DFT results

| Formula | Symmetry | Functional | Remark | Result | experimental value |
|---|---|---|---|---|---|
| BiZn2VO6 | P-1 | DD-r2SCANH with spin-orbit coupling | - | calculated band gap 4.69 eV | band gap = 2.4 eV (powder, diffuse reflectance) |
| potassium dicyanamide | P2_1/c, monoclinic | r²SCAN | - | shear modulus 8 GPa; Young's modulus 22 GPa | - |
| Zr2Cu | I4/mmm, tetragonal | r²SCAN | - | shear modulus 48 GPa; Young's modulus 126 GPa | - |
| Au5ZnIn | Cmcm, orthorhombic | r²SCAN | - | formation energy -0.14 eV/atom | - |
| ScSbTe3 | R3m, rhombohedral | a fit to the RPA's screening (on r2SCAN's bands) | - | inverse range of the screening 1.18 Å⁻¹ | - |
| LiCuO | I4/mmm, tetragonal | HSE06 with independent particles | - | electronic permittivity by independent particles on HSE06's bands 4.42; absorption coefficient at 193 nm on HSE06's bands 62.27 per μm | - |
| YMgCu4 | F-43m, cubic | linear response in r2SCAN | - | electron-phonon coupling λ 0.25 | - |
| Fe3Se4S2 | Pm, monoclinic | r²SCAN | - | volume 15.5 Å³/atom | - |
| SrZn2N2 | P-3m1, trigonal | strained cells' levels (r2SCAN, without spin-orbit coupling) | - | electrons' deformation potential 4.5 eV | - |
| Sc3Pt2In3 | P-62m, hexagonal | r²SCAN | - | ratio of the second-greatest to the greatest of the three principal plasma energies 0.55; share of sunlight that a flat surface absorbs 38 %; transmittance of daylight through a film 10 nm thick 25 %; plasmonic quality −ε1/ε2 at 633 nm 0.31; reflectance at 633 nm 62 %; contrast of the reflectance between polarisations at 633 nm 6 points | - |
| Sr2ErBiO6 | P21/c | HSE | 4f levels left out | calculated band gap 3.79 eV | - |
| strontium iodide | Pbca, orthorhombic | r2SCAN+D3 | - | scattering efficiency of the strongest Raman line above 50 cm⁻¹ 16.6 10⁻⁹ per cm and steradian; scattering efficiency of all the Raman lines above 50 cm⁻¹, longitudinal ones aside 95.5 10⁻⁹ per cm and steradian; share of the strongest Raman line in the spectrum's area 17 %; highest vibration at Γ, without the longitudinal shift 145 cm⁻¹ | - |
| Zn4B6O13 | I-43m | r²SCAN | - | formation energy -2.31 eV/atom | - |
| Cd3BeS4 | I-42m | r2SCAN+rVV10 | - | density 4.52 g/cm³; energy above competing phases 26 meV/atom; cohesive energy 3.38 eV/atom | - |
| Tl2MnSnSe4 | I-42m, tetragonal | r2SCAN+rVV10 | - | largest atomic moment 4.32 μB; magnetisation 0.00 T; lead of parallel spins over the best other order -15 meV per magnetic atom | - |
| Nd2(CN2)NCl | Cmmm, orthorhombic | r2SCAN+rVV10 | - | volume 17.1 Å³/atom | - |